Calculated properties

H|Ge1Si1|Cl at −3% strain with 6×10¹² holes per cm²; our DFT code (LDA, rigid bands); electric-field-induced change in Eg 37 meV
Ba2Ir (110) (#136); DFT (PBE); surface energy σ 0.3 J m-2
LuTiRu2 (#225); DFT (PBE); formation energy -0.5 eV per atom
Y3Pd (#62), species: H2; r2SCAN meta-GGA; energy released on H2 uptake 2.35 eV per molecule; first-step gravimetric H2 capacity 1.08 %
InGaS3 (Cmc21); mBJ; theoretical Eg^dir − Eg (mBJ) 0.11 eV
complex of 3-fold coordinated F with an adjacent Si atom in HfO2 at a chemical potential offset Δμ(O) = −3 eV; VASP (HSE06 single points, Freysoldt); thermal trap depth of the first electron 0.872 eV; vertical excitation energy of the first trapped electron to the conduction band edge 2.93 eV; binding energy Eb 0.433 eV
CdSiO3 (#148); r2SCAN meta-GGA; crystal density 6.05 g/cc; decomposition energy (negative if stable) 151 meV/atom; E_coh per atom 5.07 eV per atom; vs observed: CdSiO3 (orthorhombic): density 4.93 g/cm³ (298 K)
10^18.85 cm⁻³ Ga-doped 4H-SiC from growth at 2000 °C and anion share 1; VASP (PBEsol); log10 of the hole concentration in cm⁻³ 18.12; decimal logarithm of the compensation charge density in cm⁻³ 14.47; supersaturation Δμ -0.465 eV
β-GaO(OH) (#31); HSE06 hybrid DFT; theoretical band-gap energy 5.2 eV; vs observed: GaO(OH) (Pnma): band gap 4.9 eV (nanostructure, UV-vis absorption)
SrAgSF (#67); HSE06 hybrid DFT; theoretical band-gap energy 2.8 eV
YBi2O4I (#123); r²SCAN+rVV10; cell volume per atom 18 Å³ per atom; vs observed: volume 18.14 Å³/atom (diffraction)
LiScAu2 (#225); r²SCAN+rVV10; cell volume per atom 17 Å³ per atom
SnCl4 (#14); r²SCAN+rVV10; crystal density 3.34 g/cc; decomposition energy (negative if stable) 38 meV/atom; E_coh per atom 2.89 eV per atom
RuIrSi (Pnma), (013) surface; learned potential, on a structure that it relaxed and DFT didn't; N adsorption energy from a machine-learned potential (structure relaxed with the same potential) -0.45 eV; O adsorption energy from a machine-learned potential (structure relaxed with the same potential) -0.17 eV; E_ads(N) − E_ads(O) (MLIP relaxation and energies) -0.28 eV
full-Heusler Co2HfGa; r2SCAN meta-GGA; formation energy -0.5 eV per atom
Ho2Ni2Pb (#65), hydrogen interstitial defect (H_i); r2SCAN meta-GGA (remark: 4f moments left out); binding energy of a single interstitial H atom 0.48 eV; relaxation volume Ω_rel of an interstitial hydrogen atom 3.6 Å3; change in total cell magnetisation on addition of one hydrogen atom 0.00 Bohr magnetons
CuHgIO6 (C2/m); DD-r²SCANH with spin-orbit coupling; offset of the lowest direct gap above the band gap computed with DD-r²SCANH 0.21 eV
H|Ge1Si1|NC at −1.5% strain with 6×10¹² holes per cm²; VASP (PBE, rigid bands); electric-field-induced change in Eg 53 meV
Cs3OCl (#62); r²SCAN+rVV10; cell volume per atom 33 Å³ per atom; vs observed: volume 34.30 Å³/atom (diffraction)
LaScGe (#139); r2SCAN meta-GGA; formation energy -0.8 eV per atom
Si: the Si(001) surface with 1 C, 2 Si and 2 H added, structure f5caf5; our DFT code (PBEsol); total energy change from the initial state -2.37 eV
ScNi2Al (111) (#225), NSP calculation; r2SCAN meta-GGA; surface energy σ 1.9 J m-2
Ba2PdAu (#38); r2SCAN meta-GGA; cell volume per atom 32 Å³ per atom
LaNiSbO6 (#149); HSE06 hybrid DFT; theoretical smallest valence-to-conduction band separation at the same k-point 3.23 eV